First-principles data

## GaP (gallium phosphide) (space group Fmm2)
PBE0 results
calculated band gap: 1.55 eV
experiment: GaP (zinc blende, F-43m): band gap = 2.34 eV (10 K)

## ordered WS$_{0.25}$Se$_{1.75}$ (space group P3m1)
GFN1-xTB (tight binding) results
calculated band gap: 1.13 eV

## Al4Bi2AsSb (space group P-42m)
HSE06@PBE results
calculated band gap: 0.92 eV

## Na2CO3 (space group C2/m), +2.4% biaxial strain in the (100) plane
PBE results
calculated band gap: 3.72 eV

## KAg$_2$PS$_4$ (space group I-42m), with the lattice vectors of KAg$_2$SbS$_4$
PBE results
calculated band gap: 1.17 eV
experiment: unstrained KAg2PS4 (I-42m): band gap = 2.92 eV (powder, optical absorption edge)

## SnSSe (space group P6$_3$mc), +1.6% biaxial (0001) strain at constant perpendicular cell length
B3PW91 results
calculated band gap: 1.61 eV
experiment: SnSSe (alloy, P-3m1): band gap = 1.59 eV (nanostructure, diffuse reflectance)

## hexagonal-diamond Ge, biaxial ε$_∥$ = +1.2%, (0001) plane
rev-vdW-DF2 results
calculated band gap: 0.00 eV

## In4Ga2P3As3 (space group Cm), +1.8% shear strain between [001] and [010]
LDA results
calculated band gap: 0.00 eV

## intermetallic Y$_2$Mg$_3$Ag$_5$ (space group Amm2)
SCAN results
calculated band gap: 0.00 eV

## ordered In$_{0.2}$Ga$_{0.8}$As$_{0.4}$Sb$_{0.6}$ (space group I-4m2), biaxial ε$_∥$ = +2.4%, (001) plane
PBE+D3(BJ) results
calculated band gap: 0.00 eV

## antifluorite Li$_2$Te, -4.5% uniaxial deformation along [001]
HSE06@PBE results
calculated band gap: 2.81 eV

## GeSi3 (space group Cm), +2% uniaxial strain along [001], other dimensions held
GFN1-xTB (tight binding) results
calculated band gap: 0.30 eV

## Ca$_2$Ti$_2$MnO$_8$ (calcium titanium manganese oxide) (space group C2/m), biaxial ε$_∥$ = +1%, (001) plane
r2SCANh results
remark: doubtful: the step to a band edge, which was taken from another method's bands, may not hold here
calculated band gap: 3.73 eV

## ordered BiSbSe$_{1.5}$Te$_{1.5}$ (space group Pm), biaxial ε$_∥$ = -0.5%, (001) plane
HSE06 results
calculated band gap: 0.41 eV

## PdNiGeSi (space group Pmn21), +2.25% shear strain between [100] and [010]
PBE results
calculated band gap: 0.00 eV

## KNaO (potassium sodium oxide) (space group F-43m), P = 5 GPa
GW (G0W0 from PBE) results
calculated band gap: 3.59 eV

## calcite-type ScBO$_3$
mBJ results
calculated band gap: 5.40 eV

## In2SSeTe (space group R3m)
LDA results
calculated band gap: 0.00 eV

## PbSeO3, sheet, +0.75% biaxial strain in its plane
PBE0@PBE results
calculated band gap: 5.63 eV

## ordered ScGa$_{0.5}$Al$_{0.5}$O$_3$ (space group R3), biaxial ε$_∥$ = +1.5%, (0001) plane
HSEsol results
calculated band gap: 6.13 eV

## intermetallic TiMoCo$_4$ (space group F-43m), +1.5% uniaxial deformation along [111]
PBE results
calculated band gap: 0.00 eV

## ScGaO$_3$ (scandium gallium oxide) (space group P6$_3$/mmc)
HSE06 results
calculated band gap: 4.70 eV

## ordered ZrI$_{1.5}$Br$_{1.5}$ (space group Pm)
HSE06 results
calculated band gap: 0.38 eV

## LiCuS (lithium copper sulfide) (space group P6$_3$/mmc), biaxial ε$_∥$ = +1%, (0001) plane
HSE06 results
calculated band gap: 1.70 eV
experiment: LiCuS (phase not stated): optical gap = 2.0 eV (indirect transition assumed, sputtered film, optical transmission and reflection)